Computed values

Q: What does r2SCAN+rVV10 give for CuAu-type CuInSe2?
A: The atomic volume is 24 Å^3/atom.
When CuInSe2 (I-42d) is measured, the volume is 24.26 Å³/atom (diffraction).

Task: estimate the DFT (r2SCAN) result for alpha-Na3AlH6.
Answer: atomic volume 11 Å^3/atom
In the lab, Na3AlH6 (P21/c) shows a volume of 11.48 Å³/atom (diffraction).

Task: estimate the r2SCAN+rVV10 result for CsPt2Se3 (No. 166).
Answer: atomic volume 28 Å^3/atom

Q: What does DFT (r2SCAN) give for Li7SbO6 (No. 146)?
A: The atomic volume is 9 Å^3/atom.
When it is measured, the volume is 9.05 Å³/atom (diffraction).

Q: What does DFT (r2SCAN) give for MgSeO4 (No. 62)?
A: The atomic volume is 12 Å^3/atom.

Task: estimate the DFT (r2SCAN) result for ZnSe2O5 (No. 60).
Answer: atomic volume 13 Å^3/atom

Q: What does DFT (r2SCAN) give for YF3 (No. 176)?
A: The atomic volume is 13 Å^3/atom.
As measured, YF3 (Pnma) has a volume of 11.95 Å³/atom (diffraction).

Q: What does DFT (r2SCAN) give for Nd2Sn2O7 (Fd-3m)?
A: The atomic volume is 14 Å^3/atom.

Q: What does DFT (r2SCAN) give for Sr3ZnNb2O9 (P-3m1)?
A: The atomic volume is 13 Å^3/atom.

Q: What does DFT (r2SCAN) give for tetragonal EuVO4 (No. 141)?
A: The atomic volume is 14 Å^3/atom.

Q: What does DFT (r2SCAN) give for Na2Pd(SeO4)2 (No. 2)?
A: The atomic volume is 15 Å^3/atom.
In experiments on Na2Pd(SeO4)2 (P-1), the volume is 14.77 Å³/atom (193 K, diffraction).

Task: estimate the r2SCAN+U result for CaCrP2O7 (No. 2).
Answer: atomic volume 12 Å^3/atom
Experiment gives it a volume of 11.85 Å³/atom (diffraction).

Task: estimate the DFT (r2SCAN) result for Rb2Zn(H2P2O7)2·2H2O (P-1).
Answer: atomic volume 12 Å^3/atom

Q: What does r2SCAN+U give for Ba2NiTe4O10Cl2 (No. 2)?
A: The atomic volume is 19 Å^3/atom.

Task: estimate the r2SCAN+rVV10 result for CsErS2 (No. 166).
Answer: atomic volume 28 Å^3/atom

Task: estimate the DFT (r2SCAN) result for SrZnOS (P63mc).
Answer: atomic volume 19 Å^3/atom